NbMoSe2S2 (space group P-6m2), 2 + 2 superlattice; LDA (remark: doubtful); average DOS within approximately ±0.4 eV of the Fermi level: 0.409 states/eV per atom
SnMoNi6 (space group Pmm2), 1/1 SL; r²SCAN; average DOS within approximately ±0.4 eV of the Fermi level: 0.804 states/eV per atom
TiCoSi (space group Pnma); r²SCAN; average DOS within approximately ±0.4 eV of the Fermi level: 0.714 states/eV per atom
Zr2TaTiSi4 (space group Pm), 1/1 SL; GGA-PBEsol; average DOS within approximately ±0.4 eV of the Fermi level: 0.402 states/eV per atom
LaCeCu2Sn2 (space group P-6m2), 2/2 SL; GGA-PBEsol (remark: doubtful: the average over energy may be far from the value at the Fermi level itself, and can even change the other way); average DOS within approximately ±0.4 eV of the Fermi level: 1.310 states/eV per atom; spin polarization near EF: 45.10 %
Cu2OS (space group P-4m2); LDA (VWN); average DOS within approximately ±0.4 eV of the Fermi level: 0.438 states/eV per atom
Rh2SiGe (space group Pmc21), 1/1 SL; r²SCAN; average DOS within approximately ±0.4 eV of the Fermi level: 0.352 states/eV per atom
SrNaInHg (space group P4/nmm), 1/1 SL; r²SCAN; average DOS within approximately ±0.4 eV of the Fermi level: 0.588 states/eV per atom
NiPdGe2 (space group Pmn21), 2/2 SL; r²SCAN; average DOS within approximately ±0.4 eV of the Fermi level: 0.310 states/eV per atom
Co2Ni2CuPd (space group P3m1), 1/1 SL; GGA-PBE; average DOS within approximately ±0.4 eV of the Fermi level: 1.176 states/eV per atom; spin polarization near EF: -66.72 %; maximum atom-resolved spin moment: 1.821 Bohr magnetons
LiMg (space group P-3m1), 2/2 SL; LAK; average DOS within approximately ±0.4 eV of the Fermi level: 0.411 states/eV per atom
Hf3Ti (space group P4/mmm); rSCAN; average DOS within approximately ±0.4 eV of the Fermi level: 1.442 states/eV per atom
TiSeS (space group P3m1), 3/3 SL; rev-vdW-DF2 (remark: doubtful); average DOS within approximately ±0.4 eV of the Fermi level: 0.279 states/eV per atom
NbWRe (space group Cmme), 2/2 SL; GGA-PBEsol; average DOS within approximately ±0.4 eV of the Fermi level: 0.595 states/eV per atom
TaTiRu2Rh2Co2 (space group Pmmm), 2/2 SL; rSCAN; average DOS within approximately ±0.4 eV of the Fermi level: 0.934 states/eV per atom
Rh (space group Fm-3m); GGA-PBEsol; average DOS within approximately ±0.4 eV of the Fermi level: 1.342 states/eV per atom; intraband plasma frequency ωp (isotropic average): 10.22 eV; mean ρ0 × λ over crystal directions: 3.222 10⁻¹⁶ Ω m² [measured: plasma energy = 4.16 eV (from infrared Drude fit, optical); Rh (Fm-3m): product of resistivity and mean free path = 4.5 10⁻¹⁶ Ω m² (film, by Fuchs' model, Fuchs-Sondheimer fit of resistivity against thickness)]
CoNiAsP (space group P3m1), 3/3 SL; GGA-PBE; average DOS within approximately ±0.4 eV of the Fermi level: 0.621 states/eV per atom
NbWAl10 (space group P312), 1/1 SL; WC (remark: doubtful); average DOS within approximately ±0.4 eV of the Fermi level: 0.310 states/eV per atom
CoNiSi4 (space group P4/mmm); GGA-PBE; average DOS within approximately ±0.4 eV of the Fermi level: 0.189 states/eV per atom
NbW (space group P4/mmm), 3 + 3 superlattice; PBE+SOC; average DOS within approximately ±0.4 eV of the Fermi level: 0.670 states/eV per atom
HfTiZr2N4 (space group P-6m2), 2/2 SL; r²SCAN; average DOS within approximately ±0.4 eV of the Fermi level: 0.281 states/eV per atom
PdPtGeSi (space group P21), 2 + 2 superlattice; WC; average DOS within approximately ±0.4 eV of the Fermi level: 0.287 states/eV per atom
CoNi3Al4Si4 (space group P21/m), 4/4 SL; LDA; average DOS within approximately ±0.4 eV of the Fermi level: 0.354 states/eV per atom
MnPtTeSe (space group Pmma), 1/1 SL; r²SCAN (remark: not the ground state); average DOS within approximately ±0.4 eV of the Fermi level: 0.498 states/eV per atom; spin polarization near EF: 1.80 %; maximum atom-resolved spin moment: 3.724 Bohr magnetons
ReMoSSeTe2 (space group P3m1), 1/1 SL; LDA+SOC; average DOS within approximately ±0.4 eV of the Fermi level: 0.445 states/eV per atom
VNbN2 (space group P-6m2); LDA; average DOS within approximately ±0.4 eV of the Fermi level: 0.178 states/eV per atom
ZrTaCP (space group P4/mmm); LDA; average DOS within approximately ±0.4 eV of the Fermi level: 0.408 states/eV per atom
Pt2NiPdGe2Si2 (space group Pm), 1/1 SL; r²SCAN; average DOS within approximately ±0.4 eV of the Fermi level: 0.273 states/eV per atom
Bi2Zn (space group I4/mmm); GGA-PBEsol; average DOS within approximately ±0.4 eV of the Fermi level: 0.541 states/eV per atom
FeCoNi (space group P3m1); r²SCAN; average DOS within approximately ±0.4 eV of the Fermi level: 0.965 states/eV per atom; spin polarization near EF: -72.39 %; maximum atom-resolved spin moment: 2.840 Bohr magnetons
Cd4AsPCl2 (space group Pm), 2/2 SL; GGA-PBE; average DOS within approximately ±0.4 eV of the Fermi level: 0.115 states/eV per atom
V3Mn3Pb2 (space group P-6m2); r²SCAN (remark: doubtful); average DOS within approximately ±0.4 eV of the Fermi level: 0.783 states/eV per atom; spin polarization near EF: 9.04 %; maximum atom-resolved spin moment: 1.961 Bohr magnetons